Calculated properties

Formula  Symmetry  System  Method  Result  measured
monoclinic GeSiZr  No. 15  -  PBEsol  lattice constant a 5.140 Å; lattice constant b 8.752 Å; lattice constant c 5.195 Å; density 6.278 g/cm³; mean distance to the nearest neighbour 2.681 Å; β of the conventional cell 119.6 °  -
orthorhombic Al2O5Zr  No. 63  -  r2SCAN  mean electron mass 1.45 electron masses  -
monoclinic N4O6Ti5Zr  No. 8  +1% biaxial strain in the (001) plane, other dimensions held  PBE  mean electron mass 1.32 electron masses  -
low cristobalite (silicon(IV) oxide)  -  +1.2% biaxial strain in the (001) plane  HSEsol  computed smallest direct gap 7.307 eV  unstrained SiO2 (P42/mnm): optical gap 8.75 eV (single crystal, 290 K, optical absorption threshold)
hexagonal dipalladium silicide  No. 194  at 4.5 GPa  PBEsol  volume 13.6 Å³ per atom  Pd2Si (P-62m) at ambient pressure: volume 13.94 Å³/atom (diffraction)
tetragonal caesium azide  No. 123  -  PBEsol  volume 22.0 Å³ per atom  -
monoclinic MgN4Si2Zn  No. 7  at 5 GPa  r²SCAN+rVV10  volume 10.1 Å³ per atom  -
tetragonal AlB3N4  No. 115  -3% biaxial strain in the (110) plane  GFN1-xTB (tight binding)  volume 6.9 Å³ per atom  -